{"formula": "Ga7NP3As3", "sg": "R3m", "xc": "r²SCAN", "volume [Å³ per atom]": 20.0}
{"formula": "NbW2Ta2", "sg": "I4mm, No. 107", "xc": "TM", "volume [Å³ per atom]": 16.9}
{"formula": "Al2CuNi", "sg": "P-6m2, No. 187", "xc": "HSE06", "volume [Å³ per atom]": 13.0}
{"formula": "Ba5N2S2", "sg": "C2/m, No. 12", "xc": "SevenNet-0+D3(BJ) (machine-learned potential)", "volume [Å³ per atom]": 30.4}
{"formula": "In3CdBa", "sg": "I-4m2, No. 119", "case": "ε_[100] = +1%, uniaxial", "xc": "GGA-PBEsol", "volume [Å³ per atom]": 28.5}
{"formula": "Rh2BaGeAs", "sg": "I4mm, No. 107", "case": "ε_biax = -1.5% in the (001) plane", "xc": "vdW-DF2", "volume [Å³ per atom]": 23.6}
{"formula": "ordered Ga0.25Al0.75P0.5Sb0.5", "sg": "R3m, No. 160", "xc": "LDA", "volume [Å³ per atom]": 24.3}
{"formula": "layered hexagonal MoMgN2", "case": "ε_biax = +1.6% in the (11-20) plane", "xc": "r²SCAN", "volume [Å³ per atom]": 9.9, "experimental value": "unstrained MoMgN2 (P63/mmc): volume 9.68 Å³/atom (298 K, diffraction)"}
{"formula": "ordered YHf0.5Ti1.5Ir2", "sg": "C222, No. 21", "case": "ε_[100] = +1.6%, uniaxial", "xc": "PET-OMAD-S (machine-learned potential)", "volume [Å³ per atom]": 19.5}
{"formula": "Au3CsTe2", "sg": "P-3m1, No. 164", "xc": "GGA-PBEsol", "volume [Å³ per atom]": 32.8}
{"formula": "Mg2EuAs2", "sg": "P-3m1", "case": "-1% biaxial strain in the (0001) plane", "xc": "PBEsol+D3(BJ)+U", "volume [Å³ per atom]": 22.7}
{"formula": "palladium dioxide", "sg": "P63mc, No. 186", "case": "ε_biax = +1% in the (0001) plane", "xc": "PET-OMat-S+D3(BJ) (machine-learned potential)", "volume [Å³ per atom]": 11.7}
{"formula": "ordered CuIn0.5Al0.5Se1.5S0.5", "sg": "P1, No. 1", "xc": "HISS", "volume [Å³ per atom]": 22.2}
{"formula": "ScCsS2O8", "sg": "P-3m1, No. 164", "xc": "SevenNet-0 (machine-learned potential)", "volume [Å³ per atom]": 18.0}
{"formula": "CuAgBa", "sg": "P-6m2, No. 187", "xc": "vdW-DF2", "volume [Å³ per atom]": 30.3}
{"formula": "VCo3Ga4", "sg": "P4/mmm", "xc": "HSE06", "volume [Å³ per atom]": 12.0}
{"formula": "TiAgNaRb2Se4", "sg": "C222, No. 21", "xc": "GGA-PBEsol", "volume [Å³ per atom]": 30.4}
{"formula": "BAl6Sb3As4", "sg": "C2/m, No. 12", "xc": "GGA-PBEsol", "volume [Å³ per atom]": 19.2}
{"formula": "SnTl2ZnAs4", "sg": "I-42m, No. 121", "xc": "vdW-DF3-opt1", "volume [Å³ per atom]": 27.5}
{"formula": "InAu2Ag", "sg": "P4/mmm, No. 123", "xc": "GGA-PBEsol", "volume [Å³ per atom]": 17.9}
{"formula": "PtAg5", "sg": "Pmmm, No. 47", "xc": "HSE06", "volume [Å³ per atom]": 17.1}
{"formula": "Cu3IrMg2", "sg": "R-3m, No. 166", "xc": "BEEF-vdW", "volume [Å³ per atom]": 15.2}
{"formula": "Ag2AuIn", "sg": "F-43m", "xc": "PET-MAD-S 1.6 (machine-learned potential)", "volume [Å³ per atom]": 18.5}
{"formula": "Pd3Na2O4", "sg": "Immm, No. 71", "case": "ε_[001] = +2%, uniaxial", "xc": "r²SCAN", "volume [Å³ per atom]": 12.4}